Calculated properties

Hg2TeS [P4/mmm] by PET-OMAD-S (machine-learned potential) => formation energy per atom 0.00 eV per atom
NbN [Fm-3m] by WC (remark: doubtful: it includes the strain energy of another functional's geometry) => formation energy per atom -1.18 eV per atom [lab value: NbN (hexagonal): formation enthalpy -56.8 kcal/mol]
AlBa2CoF9 [P21, #4] by PBE+U => formation energy per atom -3.71 eV per atom
Pb2ZrTiO6 [P4/mmm] by AM05 (remark: doubtful: it includes the strain energy of another functional's geometry) => formation energy per atom -2.43 eV per atom
RuIrGeSi [P4mm] by revTPSS (remark: doubtful: it includes the strain energy of another functional's geometry) => formation energy per atom -0.42 eV per atom
YAl$_{2}$BN$_{4}$ [No. 156] by MACE-MPA-0 (machine-learned potential) => formation energy per atom -0.85 eV per atom
Ca-Bi compound Ca$_{2}$Bi [No. 139] by PBE+D3 (remark: doubtful: it includes the strain energy of another functional's geometry) => formation energy per atom -0.85 eV per atom
ZrNb2N3 [I4/mmm] by MACE-MPA-0 (machine-learned potential) => formation energy per atom -1.24 eV per atom
SrSnHfZrO$_{6}$ [No. 160] by DFT (PBE) => formation energy per atom -2.92 eV per atom
Sm-Mn-Ni-Ga compound SmMn$_{4}$Ni$_{6}$Ga$_{2}$ [No. 129] by DFT (PBE) => formation energy per atom -0.16 eV per atom
Zn3In2Te6 [P3m1] by SevenNet-l3i5+D3(BJ) (machine-learned potential) => formation energy per atom -0.30 eV per atom
Ta$_{5}$NbC$_{3}$N$_{3}$ [No. 44] by r2SCAN meta-GGA (remark: doubtful: it includes the strain energy of another functional's geometry) => formation energy per atom -0.85 eV per atom
ruthenium nickel silicide (RuNiSi$_{2}$) [No. 26] by PET-OMat-S (machine-learned potential) => formation energy per atom -0.54 eV per atom
V$_{3}$MnO$_{4}$F$_{4}$ [No. 40] by PBE+U => formation energy per atom -2.75 eV per atom
Ba2Hf2P3Cl3 [P-6m2] by DFT (PBE) => formation energy per atom -1.43 eV per atom
indium gallium phosphide (InGaP$_{2}$) [No. 156] by PBE+D3 (remark: doubtful: it includes the strain energy of another functional's geometry) => formation energy per atom -0.29 eV per atom
SnGeSi$_{2}$O$_{8}$ [No. 150], P321 atomic arrangement with 0% mixed pairs by DFT (PBEsol) => formation energy per atom -2.17 eV per atom
cobalt palladium silicide (Co$_{2}$Pd$_{3}$Si$_{10}$) [No. 139] by SevenNet-l3i5 (machine-learned potential) (remark: doubtful: it relaxed to a cell whose proportions differ from the given one's by over 8%) => formation energy per atom -0.35 eV per atom
TiVW2N2 [C2221] by PET-OMat-S (machine-learned potential) => formation energy per atom -0.60 eV per atom
indium aluminum gallium oxide (In$_{2}$AlGaO$_{6}$) [No. 8] by MACE-MPA-0+D3(BJ) (machine-learned potential) => formation energy per atom -2.11 eV per atom
calcium aluminum hafnium oxide (CaAl$_{2}$HfO$_{6}$) [No. 155] by DFT (PBEsol) => formation energy per atom -3.11 eV per atom
Mo3Fe3AlGe [Pm] by r2SCAN meta-GGA (remark: doubtful: it includes the strain energy of another functional's geometry) => formation energy per atom 0.04 eV per atom
scandium iron germanide (ScFeGe) [No. 189], FM spin arrangement by DFT (PBE) => formation energy per atom -0.55 eV per atom
BiSbSe$_{3}$ [No. 160] by r2SCAN meta-GGA (remark: doubtful: it includes the strain energy of another functional's geometry) => formation energy per atom 0.11 eV per atom
Ta-Nb-Mo-Co compound Ta$_{2}$NbMoCo$_{8}$ [No. 156] by DFT (PBE) => formation energy per atom -0.15 eV per atom
CaGeCS [No. 25] by PET-MAD-S 1.6 (machine-learned potential) => formation energy per atom -0.19 eV per atom
Pb$_{2}$SSe [No. 99] by DFT (PBEsol) (remark: doubtful: it includes the strain energy of another functional's geometry) => formation energy per atom -0.57 eV per atom
Ag2ZnNiF7 [Imma] by PBE+U => formation energy per atom -1.95 eV per atom
Ru-Rh-Ni compound Ru$_{2}$RhNi [No. 47] by AM05 (remark: doubtful: it includes the strain energy of another functional's geometry) => formation energy per atom 0.12 eV per atom
magnesium zinc oxide (Mg$_{3}$ZnO$_{4}$) [No. 8] by DFT-LDA => formation energy per atom -2.81 eV per atom
PbSbO3 [Fm-3m] by rSCAN (remark: doubtful: it includes the strain energy of another functional's geometry) => formation energy per atom -1.34 eV per atom
InTe-I by LAK => formation energy per atom -0.43 eV per atom [lab value: formation enthalpy -71.2 kJ/mol (298.15 K, direct synthesis in a calorimetric bomb)]